First-principles data

We ran r2SCAN on BaSiP2O8 (No. 12) (under biaxial strain of -2.4% in the (001) plane, other dimensions fixed) and found that its computed direct gap Eg,dir is 6.415 eV.
We ran HSE06 on Al4SiC4 (No. 186) ([0001] axis strained by +2%, remaining dimensions unchanged) and found that its computed direct gap Eg,dir is 2.699 eV, its E(ε) − E(0) is 5.384 meV per atom and its uniaxial stress (tension positive) is 7.572 GPa. Measurements on unstrained Al4SiC4 (hexagonal wurtzite-type Al4SiC4, P63mc) find a smallest direct gap of 3.2 eV (phase modulated spectroscopic ellipsometry).
When CdGa4O7 (No. 15) is calculated with TM, the computed direct gap Eg,dir is 2.049 eV.
When Cu2BiInSe4 (No. 121) is calculated with HSE06, the computed direct gap Eg,dir is 1.624 eV and the median of the energy distribution of optical transitions is 4.563 eV.
We ran r²SCAN+SOC on M-niobium pentoxide (No. 139) (-1% uniaxial strain parallel to [110]) and found that its computed direct gap Eg,dir is 2.341 eV. As measured, unstrained Nb2O5 (orthorhombic, Pbam) has a band gap of 3.5 eV.
When Mg3Nb6O11 (No. 164) ((10-10) biaxial strain, ε = +1.5%) is calculated with LC-ωPBE, the computed direct gap Eg,dir is 6.710 eV.
When Y2S3 (Fddd) is calculated with HSE12, the computed direct gap Eg,dir is 3.114 eV. Experimentally, Y2S3 (monoclinic, P21/m) has a band gap of 2.58 eV.
When La2SSe2 (No. 12) is calculated with evGW@r²SCAN, the computed direct gap Eg,dir is 3.600 eV.